Calculated properties

Compound, Space group, experiment, Theory, V/N [A^3/atom]
NaGa3N3H, "P3m1, no. 156", -, hybrid DFT (HSE06), 11.7
Ag2MgGeS4, "Pc, no. 7", -, DFT (r2SCAN), 22.4
silicon monotelluride, "R3m, no. 160", -, DFT (r2SCAN), 25.3
antiperovskite tetramanganese nitride, -, volume = 11.57 Å³/atom (diffraction), DFT (r2SCAN), 12.5
Cu3TaTe4, P-43m, -, r²SCAN+rVV10, 25.8
disodium ditungstate, "Cmce, no. 64", volume = 14.36 Å³/atom (diffraction), DFT (r2SCAN), 14.3
Tc4Os4CN, "P3m1, no. 156", -, DFT (r2SCAN), 12.3
Li5Ni4GaTi2O12, C2, -, DFT (r2SCAN), 8.8
ordered Mg0.75Cd0.25Te, "P-4m2, no. 115", -, r²SCAN+rVV10, 33.7
nickel(II) dichromate, "P21, no. 4", -, r²SCAN+U, 15.0
U5Mo, "P6mm, no. 183", -, r²SCAN+rVV10, 19.1
PbHfCl6, "R-3, no. 148", -, r²SCAN+rVV10, 27.3